Fe2Pd5Au2 in C2/m, #12; r²SCAN; volume 15.1 Å³ per atom
Sr3SiO5 in P4/ncc, #130; r²SCAN; volume 14.5 Å³ per atom; vs observed: volume 14.32 Å³/atom (diffraction)
MgInO(BO3) in Pnma; r²SCAN; volume 10.6 Å³ per atom
FeCo11 in P-62m, #189; r²SCAN; volume 10.7 Å³ per atom
RbAu(OH)4 in C2/m, #12; r2SCAN+rVV10; volume 11.5 Å³ per atom
AgSbO3 in Pnn2, #34; r²SCAN; volume 13.7 Å³ per atom; vs observed: AgSbO3 (Fd-3m): volume 13.44 Å³/atom (298 K, diffraction)
MgPt5Ag3 in P31m, #157; r²SCAN; volume 15.8 Å³ per atom
Al4SiC4 in P63mc; HSE06; volume 11.2 Å³ per atom; vs observed: volume 11.20 Å³/atom (298 K, diffraction)
Li2Sr2AgAsTe2 in P63/mmc, #194; r2SCAN+rVV10; volume 26.8 Å³ per atom
Cu2Al2W3MoO16 in P1, #1; HSE06; volume 10.7 Å³ per atom
Li4(C2)(CN2) in P4/mmm; r²SCAN; volume 12.2 Å³ per atom
Sr7Ru2O12 in P21212, #18; r²SCAN; volume 15.0 Å³ per atom
ordered CuSe0.5S0.5 in I-42d, #122; r²SCAN; volume 18.6 Å³ per atom
Ba2Ge in Fm-3m, #225; r²SCAN; volume 43.0 Å³ per atom; vs observed: Ba2Ge (Pnma): volume 38.42 Å³/atom (diffraction)
wurtzite BeO in P63mc; r²SCAN; volume 6.8 Å³ per atom; vs observed: volume 6.90 Å³/atom (diffraction)
Zr2TeI2 in P63/mmc, #194; optB86b-vdW; volume 27.9 Å³ per atom
BaNiO2 in Cmcm, #63; r2SCAN+U; volume 15.7 Å³ per atom; vs observed: volume 15.66 Å³/atom (diffraction)
ZrWO4 in P21/c; SCAN; volume 11.7 Å³ per atom
ZnBeGeSiN4 in Pc, #7; HSE06; volume 9.7 Å³ per atom
Hf(BH4)2F2 in I-4; r2SCAN+rVV10; volume 10.6 Å³ per atom
Zn in Fm-3m, #225; r²SCAN; volume 14.3 Å³ per atom; vs observed: Zn (P63/mmc): volume 15.21 Å³/atom (diffraction)
Li2MgAl4Te8 in P-4, #81; r2SCAN+rVV10; volume 31.1 Å³ per atom
Ag2ZrO4 in I41/a, #88; r²SCAN; volume 11.9 Å³ per atom
K6Li4Ba5Mg5H30 in P1; r²SCAN; volume 14.1 Å³ per atom
Ba4GaON3 in Pbca, #61; r²SCAN; volume 21.3 Å³ per atom; vs observed: volume 22.03 Å³/atom (293 K, diffraction)
α-HgI2; HSE06+D3; volume 38.6 Å³ per atom; vs observed: volume 39.46 Å³/atom (diffraction)
Pd7IrS8 in P-4, #81; r²SCAN; volume 17.3 Å³ per atom
Pb3NdAlTi3O12 in R3c; r²SCAN; volume 11.8 Å³ per atom
Be4UN4 in P4/nbm, #125; r²SCAN; volume 9.0 Å³ per atom
Tl2La4O4Te3 in I4/mmm; r²SCAN; volume 25.3 Å³ per atom
SrCa2MoO6 in P-1; r2SCANh; volume 14.4 Å³ per atom
CaCu2Ga5 in Immm; r²SCAN; volume 17.0 Å³ per atom